Simulation summary

compound; space group; case; method; remark; result; lab value
hexagonal SnFe3; -; +2.4% biaxial strain parallel to (0001); SCAN; -; magnetic moment per atom 1.99 μ_B/atom; unstrained SnFe3 (P63/mmc): saturation moment per atom 1.7 μB (single crystal, 2 K, SQUID magnetometry)
rhombohedral ZrSc2CaO6; R-3; -; DFT-r2SCAN; -; "softest optical mode frequency at q = 0 (negative if unstable) 138.8 cm⁻¹; orientationally averaged electronic relative permittivity εr,∞ 3.686; n∞ (orientational average) 1.920; double refraction (ne − no) -0.289"; -
orthorhombic ZnAu2CaSr; Imm2; -; DFT-r2SCAN; -; "mass density 7.951 g/cm^3; mean nearest-neighbor separation 2.885 Å; lattice constant a 4.260 Å; unit-cell parameter b 6.358 Å; lattice constant c 9.053 Å; average nearest-neighbor distance at the 10-coordinate Au site 3.085 Å"; -
cubic Cu3AsS4; P-43m; -1% [110] uniaxial strain; DFT-r2SCAN; -; "mass density 4.513 g/cm^3; mean nearest-neighbor separation 2.269 Å; minimum first-shell coordination distance d_min of As 2.290 Å; maximum first-shell bond length around arsenic 2.299 Å; strain averaged over the two transverse directions 0.316 %"; unstrained Cu3AsS4 (enargite, Pmn21): density 4.4 g/cm³ (specific gravity)
tetragonal K2Ca2SbBi; P4mm; -; HISS+SOC; -; compression modulus 19 GPa; -
CoGeSTe; Cm; -; DFT-PBEsol; -; volume per atom 19.0 Å³ per atom; -
Ni3C; R-3c; -; DFT-HSE06; -; calculated band gap 0.00 eV; -
tetragonal Al2LiHf3; P4/mmm; -; PET-MAD-S 1.6 (machine-learned potential); without LO-TO splitting; highest-frequency Γ mode without LO–TO splitting 418 cm⁻¹; -
tetragonal Al2CuLiSe4; I-4; -; DFT-HSE06; -; softest optical mode frequency at q = 0 (negative if unstable) 69.44 cm⁻¹; -
monoclinic Hf2WS2Se4; C2; -; r2SCAN+rVV10; -; volume per atom 22.4 Å³ per atom; -
FeSi2; P42/mnm; -; PBEsol+DMFT; -; "maximum dynamically screened moment of a d shell in the paramagnetic state 0.053 μ_B; largest unscreened (instantaneous) d-shell local moment 1.548 μ_B"; -
cubic CuIr7; Fm-3m; using the Pt7Cu cell parameters; DFT (LDA); doubtful; density of states N(E) averaged over approximately EF ± 0.2 eV 1.495 states/eV per atom; -
TaBiV2O10; Amm2; on the lattice of TaNbV2O10; DFT-PBEsol; doubtful; "orientationally averaged electronic relative permittivity εr,∞ 6.469; n∞ (orientational average) 2.543"; -
Ta3Nb5Au2; Amm2; at 8 GPa; vdW-DF-cx; -; calculated band gap 0.00 eV; -
rhombohedral IrRu3Sc2; R-3m; -; MACE-MPA-0 (machine-learned potential); -; heat of formation -0.45 eV per atom; -
cubic CuPtCoTi; F-43m; -; DFT-PBEsol; -; "density of states N(E) averaged over approximately EF ± 0.2 eV 0.420 states/eV per atom; mean Fermi speed 3.299 10⁵ m/s"; -